Compound, Symmetry, Case, Theory, Remark, Mean atomic volume [Å3/atom], expt.
NbTiSi4, No. 22, -, LDA, -, 13.9, -
VPbO3, No. 99, -, r2SCAN, -, 13.7, "volume = 13.53 Å³/atom (300 K, diffraction)"
Ga2InP3, No. 156, "biaxial ε∥ = +0.5%, (0001) plane", PBEsol, -, 22.0, -
AlOsBa2O6, No. 225, -, TPSS, not the ground state, 12.5, -